CdPbAs2 (space group Amm2) by HSE06 -> theoretical band gap 0.00 eV
MgAl2P2 (space group P6_3/mmc) by HSE06 -> theoretical band gap 0.27 eV
SrCdCr2O8 (space group I-4m2) by HSE06 -> theoretical band gap 3.85 eV
La2C2N4O (space group C2/c) by HSE06 -> theoretical band gap 4.57 eV
SrLaAgSTe2 (space group Cmcm) by HSE06 -> theoretical band gap 1.61 eV
InGeP (space group R3m) by HSE06 -> theoretical band gap 0.00 eV
Cr4Cd2CAs (space group P-3m1) by HISS (remark: not the ground state; doubtful) -> theoretical band gap 0.00 eV
SrAuSn2 (space group Cmcm), +1% strain applied along the [100] axis by vdW-DF3-opt1 -> theoretical band gap 0.00 eV
Sc4P2SbAsO16 (space group Immm), +2.4% strain applied along the [010] axis by MS1 -> theoretical band gap 1.64 eV
beta-tellurium(VI) oxide, -2.4% uniaxial deformation along [0001], cell otherwise fixed by TPSSh -> theoretical band gap 2.77 eV; vs experimental value: unstrained TeO3 (VF3-type rhombohedral (phase I, beta-TeO3), R-3c): band gap = 3.25 eV (powder)
Sc3AsSeS (space group Imm2), -1% biaxial strain in the (001) plane by HSE06 -> theoretical band gap 0.00 eV
ordered VS0.5Se1.5 (space group Pmn2_1), +3% (001) biaxial strain, out-of-plane dimension fixed by PBEsol+DMFT -> theoretical band gap 0.00 eV